- K3N3W (Cmcm): HSE06 calculated smallest valence-to-conduction band separation at the same k-point 2.58 eV
- As4Cd4Si (P21), spin polarisation off: r2SCAN+rVV10 calculated smallest valence-to-conduction band separation at the same k-point 0.16 eV
- Ge7Si (P-43m): HSE06 calculated smallest valence-to-conduction band separation at the same k-point 1.14 eV
- Au3Cu3Nb2Te8 (R3m): HSE06 calculated smallest valence-to-conduction band separation at the same k-point 1.72 eV
- AgCu3P8 (P21): HSE06 calculated smallest valence-to-conduction band separation at the same k-point 1.55 eV
- ZnAs2 (P41212): HSE06 calculated smallest valence-to-conduction band separation at the same k-point 1.84 eV [measured: ZnAs2 (monoclinic, P21/c): band gap 1.05 eV (exciton optical spectroscopy)]
- Se6Ta2VW (P6322): HSE06 calculated smallest valence-to-conduction band separation at the same k-point 1.13 eV
- LaS2Tl (R-3m): HSE06 calculated smallest valence-to-conduction band separation at the same k-point 3.20 eV, calculated Eg^SOC 2.60 eV
- indium β-alumina (Al11InO17): HSE06 calculated smallest valence-to-conduction band separation at the same k-point 4.80 eV, calculated Eg^SOC 4.72 eV, calculated density 3.67 g cm⁻³, formation energy with respect to competing phases 29 meV atom⁻¹
- O7Ti3Zn (Cc): HSE06 calculated smallest valence-to-conduction band separation at the same k-point 4.17 eV, calculated density 4.75 g cm⁻³, formation energy with respect to competing phases 99 meV atom⁻¹
- CdZnSb3As (P41): HSE06 calculated smallest valence-to-conduction band separation at the same k-point 1.14 eV
- LaO6Ta3 (P6322): HSE06 calculated smallest valence-to-conduction band separation at the same k-point 2.47 eV, calculated Eg^SOC 2.08 eV, calculated density 9.59 g cm⁻³, formation energy with respect to competing phases 20 meV atom⁻¹
- CdCu2O4 (I41/a): r2SCAN+U calculated smallest valence-to-conduction band separation at the same k-point 0.60 eV
- alpha-F2Pb (Pnma): HSE06 calculated smallest valence-to-conduction band separation at the same k-point 5.78 eV [measured: F2Pb (cubic, Fm-3m): band gap 5.0 eV]
- orthorhombic AgAlO2: HSE06 calculated smallest valence-to-conduction band separation at the same k-point 2.66 eV
- AgNaO8Sc2Zn4 (R-3m): HSE06 calculated smallest valence-to-conduction band separation at the same k-point 3.27 eV
- AlIn3LiP3STe (Imm2): HSE06 calculated smallest valence-to-conduction band separation at the same k-point 1.40 eV
- Co2Se4Zn (Fd-3m): HSE06 calculated smallest valence-to-conduction band separation at the same k-point 1.82 eV
- BeGeN2 (P-4m2): HSE06 calculated smallest valence-to-conduction band separation at the same k-point 4.34 eV, calculated Eg^SOC 4.34 eV, calculated density 4.98 g cm⁻³, formation energy with respect to competing phases 5 meV atom⁻¹ [measured: BeGeN2 (Pmc21): band gap 4.9 eV (powder, diffuse reflectance)]
- Cs2O3Sn2 (I213): HSE06 calculated smallest valence-to-conduction band separation at the same k-point 2.15 eV
- Al4CaO7 (C2/c): HSE06 calculated smallest valence-to-conduction band separation at the same k-point 5.83 eV
- Ba2RuC18H18Cl6 (P-1): HSE06 calculated smallest valence-to-conduction band separation at the same k-point 3.40 eV, calculated Eg^SOC 3.30 eV
- In4S3 (P2/m): HSE06 calculated smallest valence-to-conduction band separation at the same k-point 1.41 eV
- Be3Ca3O12Te2 (Ia-3d): HSE06 calculated smallest valence-to-conduction band separation at the same k-point 5.38 eV
- Al2As4SnZn (I-4): HSE06 calculated smallest valence-to-conduction band separation at the same k-point 1.50 eV, calculated Eg^SOC 1.39 eV
- HfO4Zr (Pmma): PBE0 calculated smallest valence-to-conduction band separation at the same k-point 6.45 eV, calculated density 6.53 g cm⁻³, formation energy with respect to competing phases 17 meV atom⁻¹
- AlCuHg2Te4 (I-42m): HSE06 calculated smallest valence-to-conduction band separation at the same k-point 0.93 eV
- CuLi2Sb (F-43m): HSEsol calculated smallest valence-to-conduction band separation at the same k-point 1.93 eV, calculated density 5.41 g cm⁻³, formation energy with respect to competing phases -9 meV atom⁻¹
- BaO13Ti4Zr2 (C2/m): r2SCANh calculated smallest valence-to-conduction band separation at the same k-point 4.06 eV, calculated Eg^SOC 4.03 eV, calculated density 4.31 g cm⁻³, formation energy with respect to competing phases 209 meV atom⁻¹
- Bi3Hf3Ni3Sb (R3c): HSE06 calculated smallest valence-to-conduction band separation at the same k-point 0.99 eV
- Ba4ZrSb4 (P-1): HSE06 calculated smallest valence-to-conduction band separation at the same k-point 1.35 eV
- BePo (P63mc): HSE06 calculated smallest valence-to-conduction band separation at the same k-point 2.42 eV